Calculated properties

* CdZn3S3Se (space group Pm), +0.5% biaxial strain in the (001) plane: HSE06@PBE computed band gap 2.69 eV
* orthorhombic ScPb2NbO6 (space group Pmm2): WC computed band gap 2.28 eV [experimental value: ScPb2NbO6 (alloy, Pm-3m): band gap 3.2 eV (optical absorption edge)]